First-principles data

When CoFe (Pm-3m) is measured, the volume is 11.66 Å³/atom (diffraction). Within EAM (force field), CoFe (P$\bar{6}$m2, #187) is found to have a volume of 11.3 Å3/atom.

Within r2SCAN meta-GGA, Pt$_3$PdGe$_2$Si$_2$ (Pm, #6) (at 4 GPa) is found to have a volume of 15.4 Å3/atom.

In the lab, TiO2 (P42/mnm) shows a volume of 10.39 Å³/atom (diffraction). Within DFT (PBE), rutile TiO2 (P42/mnm) is found to have a volume of 10.7 Å3/atom.

ordered Sr$_{0.5}$Ca$_{0.5}$RuO$_3$ (I$\bar{4}$2m, #121) was studied in DFT (PBE), where its volume equals 12.0 Å3/atom.